## Gd2ThMg [P4/mmm]
r2SCAN results
volume: 30 Å³/atom

## sodium niobium chloride NaNb₃Cl₈ [#166]
r2SCAN results
volume: 24 Å³/atom

## VPd₃Cu₂ intermetallic [#123]
r2SCAN results
volume: 14 Å³/atom

## V (vanadium metal) [#70]
r2SCAN results
volume: 13 Å³/atom
observed: V (Im-3m): volume 13.83 Å³/atom (diffraction)

## Ni₃Sn₂ intermetallic [#62]
r2SCAN results
volume: 15 Å³/atom

## Ba₂CaCu₂ZnO₆ [#123]
r2SCAN+U results
volume: 16 Å³/atom

## Sc₃MgZn₂ intermetallic [#123]
r2SCAN results
volume: 20 Å³/atom

## TlYTe₂O₈ [#15]
r2SCAN results
volume: 13 Å³/atom

## C16H12F4N2 [P21/c]
r2SCAN+rVV10 results
volume: 10 Å³/atom

## hafnium titanium platinum nitride HfTi₂PtN [#123]
r2SCAN results
volume: 15 Å³/atom

## Li2PbGeO4 [Pmn21]
r2SCAN results
volume: 12 Å³/atom

## CsRbAuAs [P21/m]
r2SCAN+rVV10 results
volume: 34 Å³/atom